Compound  Functional  Volume [Å³/atom]  lab value
marcasite-type RuAs2  vdW-DF-cx  16.7  volume 16.61 Å³/atom (diffraction)
pyrite-type NiS2  revPBE  15.4  volume 15.24 Å³/atom (135 K, diffraction)